First-principles data

| formula | space group | case | lab value | method | remark | result |
|---|---|---|---|---|---|---|
| Co₁₄Au | P4₂/mnm, No. 136 | (110) slab | - | r2SCAN | - | E_surf 1.91 J m⁻² |
| α-Sr2VO4 | I4/mmm | (001) surface, slab: large | - | RPBE | - | H₂O adsorption energy (RPBE) -0.53 eV |
| orthorhombic germanium monosulfide | Pnma, No. 62 | - | - | r²SCAN+rVV10 | - | exfoliation energy 29.7 meV/Å^2; isolated-layer ionization energy IE (work function if metallic) 5.33 eV; 2D magnetization M_2D of a freestanding layer 0 μB per nm²; theoretical difference between the minimum direct gap and the fundamental band gap of the freestanding monolayer 0.00 eV; theoretical ΔE_g (free-standing 1L − bulk) 0.68 eV |
| Rb₁₆K₇Rh₈SnCl₄₈ | Cm, No. 8 | - | - | HSEsol | the magnetic order is undecided | net magnetic moment μ 0.01 μ_B/atom |
| La2PdCu3 | Pmma | - | - | r2SCAN | - | net magnetic moment μ 0.00 μ_B/atom |
| Ga₈BiAs₇ | F4̄3m, No. 216 | - | - | r2SCAN | - | volume 23.8 Å³ per atom |
| BaMo(PO₄)₂ | P1̄, No. 2 | - | BaMo(PO4)2 (C2/m): volume 14.06 Å³/atom (diffraction) | r²SCAN+U | - | volume 14.2 Å³ per atom |
| ZnHfF₆ | R3̄, No. 148 | - | - | r2SCAN | - | density 5.12 g/cc; energy relative to competing phases 10 meV atom⁻¹; cohesive energy per atom 5.15 eV/atom |
| Hf₂Zr₈MnSb₅ | I422, No. 97 | - | - | r2SCAN | - | K_0 117 GPa |
| Zr₄CN₃ | R3̄m, No. 166 | dilute-limit Ba incorporation | - | r2SCAN | - | heat of solution of barium on the zirconium sublattice 2.77 eV; enthalpy of solution of Ba substituting for Zr at the solubility limit 3.33 eV; misfit volume of substitutional barium on the zirconium sublattice 14.5 Å³ |
| B2 FeCo | Pm-3m | - | - | r2SCAN | - | E_surf for the lowest-energy termination of the most easily formed face 2.67 J m⁻²; work function of the most stable termination of the lowest-energy surface 4.92 eV |
| strontium thiogallate | Cccm, No. 66 | - | SrGa2S4 (orthorhombic, Fddd): band gap 4.4 eV | HSE06 | - | theoretical smallest direct band-gap energy E_g,dir 3.94 eV; theoretical band gap in the presence of spin-orbit coupling 3.86 eV |